With MS0, we obtain for γ-TeO2 [P212121] (-1.2% uniaxial strain along [100]) a volume of 16 Å³/atom. Experiment gives unstrained TeO2 (P212121) a volume of 15.23 Å³/atom (diffraction).

With vdW-DF3-opt2, we obtain for ordered Ge0.5Si2.5C [Amm2] (at 4.5 GPa) a volume of 15 Å³/atom.